First-principles data

orthorhombic GaInN2 (Pmc2_1) was studied in HSE06@PBE, where its calculated electronic band gap equals 1.4 eV. Measurements on In0.5Ga0.5N (alloy, wurtzite, P63mc) find a band gap of 1.75 eV (film, 295 K, optical absorption). Within optB88-vdW, trigonal HfOTe (P3m1) is found to have a calculated electronic band gap of 0.0 eV. A (110)-oriented surface of tetragonal germanium disulphide (I-42d) (5.9 Å thin film) was studied in HSE06@PBE, where its calculated electronic band gap equals 3.1 eV. Experimentally, bulk GeS2 (amorphous) has an optical gap of 3.07 eV. Within PBEsol0, monoclinic ZrTiO4 (Pc) is found to have a calculated electronic band gap of 5.2 eV. Experimentally, ZrTiO4 (alloy, Pbcn) has a band gap of 3.65 eV (diffuse reflectance at room temperature). A sheet of NiIBr was studied in DFT-PBEsol, where its calculated electronic band gap equals 0.2 eV. The (100) surface of Nb2CN (Imm2) (7.5 Å film) was studied in DFT-PBEsol, where its calculated electronic band gap equals 0.0 eV. perovskite lanthanum lutetium oxide was studied in DFT-PBE, where its calculated electronic band gap equals 4.6 eV. In experiments on it, the optical gap is 5.6 eV (at an unstated temperature, on a single crystal). The (110) surface of BN (F-43m) (12.8 Å film) was studied in HSE06@PBE, where its calculated electronic band gap equals 4.0 eV. In the lab, bulk BN (zincblende, F-43m) shows a band gap of 6.4 eV (300 K, indirect). A (100)-oriented slab of Ga2O3 (gallia) (thickness t ≈ 12 Å) was studied in HSE06+D3(BJ), where its calculated electronic band gap equals 4.0 eV. A (001)-oriented surface of barite-type KO4Cl (11.2 Å thin film) was studied in PBE+D3, where its calculated electronic band gap equals 5.4 eV. Measurements on bulk KO4Cl (Pnma) find a band gap of 6.0 eV (approximate value). A (110)-oriented surface of orthorhombic Li4C2PN3 (Amm2) (8.0 Å thin film) was studied in DFT-r2SCAN, where its calculated electronic band gap equals 3.4 eV. Within DFT-r2SCAN, a (110)-oriented surface of AlAs (aluminium arsenide) (4.1 Å thin film) is found to have a calculated electronic band gap of 2.3 eV. Experiment gives bulk AlAs (F-43m) a band gap of 2.2 eV (298 K). Within PBEsol+D3(BJ), a (110)-oriented surface of GaP (gallium monophosphide) (13.5 Å thin film) is found to have a calculated electronic band gap of 0.8 eV. When bulk GaP (F-43m) is measured, the band gap is 2.26 eV (300 K). Within DFT-HSE06, monoclinic TiSiO4 (titanium orthosilicate) (P2_1) is found to have a calculated electronic band gap of 5.8 eV. A (010)-oriented surface of monoclinic Ga4PAs3 (Cm) (4.0 Å thin film) was studied in DFT (LDA), where its calculated electronic band gap equals 1.6 eV. In the lab, Ga4PAs3 (alloy, F-43m) shows a band gap of 1.72 eV (film, photoluminescence). Mg3ZnSSeTe2 (Pm) was studied in PBE0@PBE, where its calculated electronic band gap equals 2.9 eV. A (100)-oriented surface of orthorhombic Al2CuCoRu2 (Cmmm) (4.1 Å thin film) was studied in DFT-PBE, where its calculated electronic band gap equals 0.0 eV. Within DFT-PBE, the (0001) surface of alpha-Ti (P63/mmc) (7.0 Å film) is found to have a calculated electronic band gap of 0.0 eV. Experimentally, bulk Ti (P63/mmc) has a band gap of 0 eV (a metal, no gap). A (11-20)-oriented surface of rhombohedral TiAu2MgGe2 (R3m) (4.3 Å thin film) was studied in RPBE, where its calculated electronic band gap equals 0.2 eV. A (110)-oriented surface of zinc-blende gallium mononitride (F-43m) (8.0 Å thin film) was studied in PBE0@PBE, where its calculated electronic band gap equals 3.4 eV. In experiments on bulk GaN (cubic, F-43m), the band gap is 3.3 eV. A two-dimensional crystal of rhombohedral GeBi2Te4 (R-3m) (2-layer-thick film) was studied in SCAN, where its calculated electronic band gap equals 0.7 eV. When bulk GeBi2Te4 (R-3m) is measured, the band gap is 0.18 eV. A (11-20)-oriented surface of hexagonal Sn2KAsBr2 (P-6m2) (8.3 Å thin film) was studied in DFT-HSE06, where its calculated electronic band gap equals 0.9 eV. Within DFT-PBEsol, a (11-20)-oriented surface of rhombohedral FePd (iron palladium) (R-3m) (6.8 Å thin film) is found to have a calculated electronic band gap of 0.0 eV. Within DFT-r2SCAN, a (001)-oriented surface of C11b niobium disilicide (16.4 Å thin film) is found to have a calculated electronic band gap of 0.0 eV. Experiment gives bulk NbSi2 (P6222) a band gap of 0 eV (a metal, no gap). Within revTPSS, a (010)-oriented surface of orthorhombic Cd3SSeTe (Imm2) (8.9 Å thin film) is found to have a calculated electronic band gap of 1.3 eV. Within HSE06@PBE, monoclinic Rb3CsAs4O8 (Pm) is found to have a calculated electronic band gap of 5.2 eV. monoclinic PtTaS3Se (Pm) was studied in PBE+D3(BJ), where its calculated electronic band gap equals 0.0 eV. Within HSE06@PBE, a (100)-oriented surface of orthorhombic SrBaO4 (Pmn2_1) (10.1 Å thin film) is found to have a calculated electronic band gap of 4.0 eV. Within mBJ, monoclinic Cd2GeSiO6 (P2_1/c) is found to have a calculated electronic band gap of 3.6 eV. Within DFT-PBEsol, a (110)-oriented surface of cubic FeAl (iron monoaluminide) (Pm-3m) (8.0 Å thin film) is found to have a calculated electronic band gap of 0.0 eV. In the lab, bulk FeAl (Pm-3m) shows a band gap of 0 eV (metallic, no gap). cuprite (dicopper oxide) was studied in DFT-HSE06, where its calculated electronic band gap equals 2.0 eV. Measurements on Cu2O (Pn-3m) find a band gap of 2.0 eV (cuprite). A two-dimensional crystal of orthorhombic BSb (boron antimonide) (Fmm2) (3-layer-thick film) was studied in rev-vdW-DF2 (remark: doubtful: the cells may differ in a second way, such as a distortion that only some of them made, so their differences needn't come from the stated change), where its calculated electronic band gap equals 0.2 eV.